Simulation summary

When an ultrathin sheet of monoclinic Hf$_2$SSe$_3$ (space group Pm) (2 layers thick) is calculated with PBE0@PBE, the computed band gap is 2.1 eV. When bulk Hf2SSe3 (alloy, P-3m1) is measured, the band gap is 1.35 eV (300 K, optical absorption edge).
When orthorhombic ZrSn$_2$(010) (space group Fddd) (film 9.7 angstroms in thickness) is calculated with PBE, the mean nearest-neighbour distance is 2.954 Å, the slab thickness between the outermost nuclei is 8.539 Å and the minimum nearest-neighbour distance is 2.908 Å.
When c-BN(110) (film 3.8 angstroms in thickness) is calculated with RPBE, the IP is 6.1 eV.
When monoclinic SnGe$_4$ (space group C2/m) is calculated with PBEsol, the D(E) averaged from about 0.4 eV below to about 0.4 eV above E$_F$ is 0.068 states/eV per atom.
When rhombohedral NaYF$_4$(11$\bar{2}$0) (space group R$\bar{3}$m) (film 3.8 angstroms in thickness) is calculated with HSEsol, the IP is 9.6 eV.
We ran PBE+D3(BJ) on an ultrathin sheet of monoclinic SbP$_2$ (space group P2$_1$/m) (number of layers: 1) and found that its cleavage energy is 0.9 J/m^2.
We ran PBEsol on the point defect S$_\text{Se}$ in cubic CuSe$_2$ (space group Pa$\bar{3}$) (x_S = 12.5%) and found that its a-axis lattice constant is 6.010 Å, its mean dopant–neighbour distance over the 4 closest atoms is 2.389 Å and its atomic volume change ΔΩ/Ω$_0$ is -1.911 %.
We ran r2SCAN on the point defect Sb$_\text{Cd}$ in a sheet of CdCl$_2$ (x_Sb = 25%) and found that its thickness between the outermost atoms is 3.095 Å, its mean dopant–neighbour distance over the 6 closest atoms is 2.891 Å and its relative variation of the area per atom is 7.251 %.
When the point defect W$_\text{Nb}$ in Nb (substituted fraction x = 1/32) is calculated with SevenNet-0 (machine-learned potential), the energy of substitution is -0.3 eV.
When NiAs-type MnSb (space group P6$_3$/mmc) is calculated with SevenNet-0 (machine-learned potential), the heat of formation is 0.0 eV/atom. In experiments on it, the formation enthalpy is -27.2 kJ/mol (hexagonal, 298 K).
We ran PBE on the point defect Hg$_\text{Ga}$ (next to 1 P and 3 Sb) in rhombohedral Ga$_2$PSb (space group R3m) (substituted fraction x = 1/16) (remark: doubtful) and found that its total magnetization of the cell is 0.000 μ_B and its max. atomic spin moment m$_s$ is 0.000 μ_B.
When the point defect As$_\text{S}$ (site 3 of 6) in trigonal W$_2$SnS$_6$ (space group P3m1) (substituted fraction x = 1/24) is calculated with PET-OMAD-S (machine-learned potential) (remark: doubtful: it includes the strain energy of another functional's geometry), the energy of substitution is 1.6 eV.
When the point defect Cl$_\text{N}$ (next to 2 Hf and 4 Ti) in tetragonal Hf$_3$TiC$_2$N$_2$ (space group P4mm) (substituted fraction x = 1/8) is calculated with r2SCAN, the energy of substitution is 2.6 eV.
We ran LDA on rhombohedral Ga$_2$Al$_2$P$_3$As(11$\bar{2}$0) (space group R3m) (film 7.9 angstroms in thickness) (remark: doubtful: it includes the strain energy of another functional's geometry) and found that its γ$_{surf}$ is 1.0 J/m^2.
We ran LAK on monoclinic Ti$_2$WSi$_3$Ge$_3$ (space group C2) (remark: doubtful: it includes the strain energy of another functional's geometry) and found that its alloy formation enthalpy from the C222 parent compounds Ti$_2$WGe$_6$ and Ti$_2$WSi$_6$ is 29.30 meV atom⁻¹.
We ran RPBE on cubic Al$_4$As$_3$P (space group P$\bar{4}$3m) and found that its CBM effective mass is 0.31 m_0.
We ran PBEsol on the (111) surface of RhAl3 (space group Pm-3m) (11.1 Å film) and found that its mean nearest-neighbour distance is 2.625 Å, its slab thickness between the outermost nuclei is 9.120 Å and its minimum nearest-neighbour distance is 2.581 Å.
We ran HSE06@PBE on the neutral point defect Vac$_\text{Pb}$ in a sheet of Sn$_3$PbO$_4$ (32-atom host supercell) (remark: doubtful) and found that its conduction band minimum below the vacuum level is 4.2 eV.
When monoclinic NbV$_3$Se$_8$ (space group C2/m) is calculated with r2SCAN, the computed band gap is 0.0 eV.
When cubic Mg$_2$Si (space group Fm$\bar{3}$m) is calculated with HSE06, the computed band gap is 0.6 eV. Experimentally, it has a band gap of 0.78 eV (optical indirect gap).
We ran PBE on monoclinic GeSi$_2$ (space group C2/m) and found that its heat of formation is 0.0 eV/atom.
When an ultrathin sheet of PtSSe is calculated with PBEsol, the a-axis lattice constant is 3.614 Å, the mean nearest-neighbour distance is 2.426 Å, the thickness between the outermost atoms is 2.519 Å and the average distance from S to its 3 nearest neighbors is 2.403 Å.
We ran PBE on a film, in (11$\bar{2}$0) orientation, of In$_2$PSb (approximately 8 Å thick, indexed in the ordered unit cell, with N on the outermost P sites) (remark: doubtful) and found that its work function is 4.3 eV.
We ran MACE-MPA-0 (machine-learned potential) on rhombohedral CeTiS$_2$ (space group R$\bar{3}$m) (remark: without LO-TO splitting) and found that its highest-frequency Γ mode without LO–TO splitting is 300 cm-1.